Computed values

Within SCAN, rock-salt SnS [Fm-3m, #225] is found to have a Hill shear modulus of 33.88 GPa, an isotropic Young's modulus in the Voigt–Reuss–Hill (VRH) scheme of 85.27 GPa, an elastic stiffness coefficient c11 of 144.5 GPa, an elastic stiffness coefficient c12 of 15.97 GPa, an elastic stiffness coefficient c44 of 21.43 GPa and a Hill-averaged Poisson ratio of 0.258. Experimentally, SnS (Pnma) has a shear modulus of 23.1 GPa (at room temperature, from the speeds of sound, on a sintered polycrystal), a Young's modulus of 39.6 GPa (ultrasonic pulse echo) and a Poisson's ratio of 0.37 (ultrasonic pulse echo). Cs2Sr2BrCl5 [I4/mmm] was studied in r²SCAN, where its mass density equals 3.100 g/cc, its average nearest-neighbor distance ⟨dNN⟩ equals 3.084 Å, its lattice constant a equals 8.009 Å, its lattice parameter c equals 11.66 Å and its avg. NN distance at the Sr site (6 neighbors) equals 2.860 Å. RbCaHfNbO6 [F-43m, #216] (cell parameters taken from KCaHfNbO6) was studied in HSE, where its calculated minimum direct energy gap equals 3.910 eV. body-centered cubic Na was studied in GGA-PBE, where its mass density equals 1.022 g/cc. As measured, it has a density of 970 kg/m³ (at STP). Within GGA-PBEsol, La2Zn17 [R-3m, #166] is found to have a volume of 16 A^3/atom. Experiment gives La2Zn17 (R-3m) a volume of 16.89 Å³/atom (diffraction). Within GGA-PBEsol, cubic BiFeO3 is found to have an average nearest-neighbor distance ⟨dNN⟩ of 2.064 Å, a lattice constant a of 3.812 Å and an avg. NN distance at the Fe site (6 neighbors) of 1.906 Å. Within Stillinger-Weber (force field), wurtzite GaN [P63mc] (-3% biaxial strain in the (11-20) plane) is found to have a volume of 11 A^3/atom. As measured, unstrained GaN (P63mc) has a volume of 11.52 Å³/atom (diffraction). LuYAg6 [R-3m] was studied in SevenNet-l3i5 (machine-learned potential), where its lowest zone-center optical phonon frequency (negative if imaginary) equals 16.91 cm⁻¹. InGaAlSb3 [Cc] was studied in GGA-PBEsol, where its volume equals 31 A^3/atom. Within GGA-PBE, PbSi2C2Sn [Imm2] is found to have an electronic DOS in a window of about ±0.2 eV centered on the Fermi energy of 0.191 states/eV per atom. Ga4PBi2Sb [I-42m, #121] was studied in GGA-PBEsol, where its mass density equals 6.397 g/cc, its average nearest-neighbor distance ⟨dNN⟩ equals 2.510 Å, its lattice constant a equals 6.032 Å, its lattice parameter c equals 12.12 Å and its avg. NN distance at the Bi site (4 neighbors) equals 2.698 Å. Within HSE06@PBE, GaBNP [P-6m2] (at 1 GPa) is found to have a calculated band gap of 1.4 eV. Nb3CN2 [P-6m2, #187] was studied in GGA-PBE, where its lattice constant a equals 2.991 Å, its lattice parameter c equals 8.611 Å, its mass density equals 7.933 g/cc, its average nearest-neighbor distance ⟨dNN⟩ equals 2.232 Å, its smallest first-neighbour distance of carbon equals 2.237 Å and its longest C bond length in the first coordination shell equals 2.237 Å. 1T-SnSe2 [P-3m1, #164] (under uniaxial strain of +1.5% in the [1-100] direction, other dimensions fixed) was studied in DFT-LDA, where its calculated minimum direct energy gap equals 0.510 eV. Experimentally, unstrained SnSe2 (P-3m1) has a smallest direct gap of 1.62 eV (optical measurement). B1 GaP was studied in GGA-PBE, where its ΔHf equals 0.0 eV/atom. When GaP (zincblende, F-43m) is measured, the formation enthalpy is -102.5 kJ/mol (300 K). Within GGA-PBEsol, Ag2BiGaO4 [P-3m1, #164] is found to have a CBM effective mass of 0.38 m₀. Cu [Fm-3m] was studied in GFN1-xTB (tight binding), where its energy per atom referenced to the P63/mmc structure equals -3.79 meV per atom. PdNiAgIn2 [P3m1, #156] (+0.75% (0001) biaxial strain) was studied in GGA-PBEsol, where its volume equals 18 A^3/atom. A nanosheet of CoTe2 (biaxially strained in plane by -1%) was studied in revPBE, where its electronic DOS in a window of about ±0.2 eV centered on the Fermi energy equals 0.624 states/eV per atom. Hf5Te4 [I4/m] (on the lattice of Ti5Te4) was studied in GGA-PBEsol, where its electronic DOS in a window of about ±0.2 eV centered on the Fermi energy equals 0.445 states/eV per atom. TiWAl [P-6m2, #187] was studied in GGA-PBEsol, where its elastic stiffness coefficient c44 equals -3.21 GPa. Nb2O5 [Pmmn] (-1.2% biaxial strain in the (001) plane) was studied in GGA-PBE, where its lattice constant a equals 3.794 Å, its unit-cell edge length b equals 12.85 Å, its lattice parameter c equals 4.046 Å, its mass density equals 4.475 g/cc, its average nearest-neighbor distance ⟨dNN⟩ equals 1.852 Å and its smallest first-neighbour distance of oxygen equals 1.776 Å. As measured, unstrained Nb2O5 (phase not stated) has a density of 4.55 g/cm³. Within GGA-PBEsol, Cs2PtI6 [Fm-3m, #225] is found to have a volume of 40 A^3/atom. Measurements on it find a volume of 40.73 Å³/atom (diffraction). Within HSEsol, BaPbRu2O6 [Imm2, #44] is found to have a magnetic moment per atom of 0.4 μ_B/atom. Within GGA-PBE, ordered Ge0.25Si0.75O2 [P3, #143] ((0001) in-plane biaxial strain of -1.5%, no out-of-plane cell relaxation) is found to have a CBM effective mass of 0.62 m₀. Mn3B2O6 [Pnnm, #58] was studied in r²SCAN, where its magnetic moment per atom equals 0.0 μ_B/atom. Zr6AlSiC4 [P-6m2, #187] was studied in PET-OMat-S (machine-learned potential) (remark: without LO-TO splitting), where its highest-frequency Γ mode without LO–TO splitting equals 586 cm⁻¹. Li2OsFeN6 [R-3, #148] (at a pressure of 16 GPa) was studied in DFT-LDA, where its electronic DOS in a window of about ±0.2 eV centered on the Fermi energy equals 0.585 states/eV per atom and its max. atomic spin moment ms equals 0.001 μ_B. CsCu2Br3 [Cmcm, #63] (under uniaxial strain of -1% in the [010] direction) was studied in r²SCAN, where its volume equals 29 A^3/atom. In the lab, unstrained CsCu2Br3 (Cmcm) shows a volume of 29.52 Å³/atom (diffraction). Within GGA-PBEsol, ordered Hf0.5Zr0.5O2 [P-4m2, #115] (under uniaxial strain of +0.8% in the [001] direction) is found to have a strain averaged over the two transverse directions of -0.086 %. A nanosheet of Hf2TiSe6 (in-plane uniaxial ε = -1%, ⊥ shortest lattice translation) was studied in GGA-PBEsol, where its total energy per atom referenced to zero strain equals 0.775 meV per atom and its σ2D (uniaxial, tensile positive) equals -0.642 N/m. ordered Si0.5Ge0.5 [Pmma, #51] was studied in PET-OMAD-S (machine-learned potential), where its relative energy E_rel (reference: I212121 ordering) equals 1.540 meV per atom.